wurtzite indium monophosphide; DFT (r2SCAN); bulk modulus B0 68 GPa; vs experiment: InP (F-43m): bulk modulus 71 GPa (from measured elastic constants)
Cu2InGaO4 [P-3m1]; r2SCAN+D3(BJ); bulk modulus B0 156 GPa
intermetallic ZrNi3 [Pm-3m, no. 221]; SevenNet-l3i5 (machine-learned potential); bulk modulus B0 194 GPa
ordered Sn0.5Ge0.5Se2 [P21/c, no. 14]; PET-OMat-S (machine-learned potential); bulk modulus B0 35 GPa